First-principles data

crystal; symmetry; system; functional; remark; electron affinity [eV]; measured
GeSiO4; Cmmm; (100) surface, 12.3 Å film; DFT (PBE); -; 5.4; -
Ga1 Se1 Te1 Tl1; P3m1; nanosheet, 1 layer; DFT-LDA; doubtful; 4.2; -
β-Si3N4; P63/m; (0001) surface, 7.3 Å film; RPBE; -; 3.7; Si3N4 (amorphous): electron affinity 2 eV
Lu2Si2O7; C2/m; (110) surface, 10.6 Å film; DFT (PBEsol); -; 2.5; -
ordered Mg0.5Zn0.5O (11-20) surface; P3m1; 4.9 Å film; HSE06@PBE; -; 3.2; -
Cl2 Nb1 S2; C2/m; nanosheet, 1 layer; PBE+D3(BJ); -; 4.0; -
h-GaTe; -; nanosheet, 2 layers; DFT-LDA; -; 4.1; -
orthorhombic LaTaO4 (010) surface; -; 15.0 Å film; DFT (PBE); -; 2.8; -
Cs1 In1 O2 (11-20) surface; P63/mmc; 8.5 Å film; DFT (PBEsol); -; 1.8; -
argutite (GeO2); -; (100)-oriented surface, 20.1 Å film; DFT (PBE); -; 6.7; -
Ga1 Li1 Se2 (11-20) surface; R3m; 8.1 Å film; DFT (PBE); -; 4.4; -
beta-NaFeO2-type MgSiN2 (010) surface; -; 9.7 Å film; DFT (PBE); -; 2.6; -
beta-Ga2O3; C2/m; (100) surface, 11.9 Å film; HSE06@PBE; -; 4.4; electron affinity 4 eV (single crystal, (100) face, photoemission spectroscopy)
hexagonal ZnTe (10-10) surface; P63mc; 15.1 Å film; HSE06@PBE; -; 3.4; ZnTe (F-43m): electron affinity 3.5 eV (approximate value)
NaCl-type MgSe (110) surface; -; 7.8 Å film; DFT (PBE); -; 3.8; -
black ZnP2 (001) surface; -; 11.2 Å film; DFT-LDA; -; 5.0; -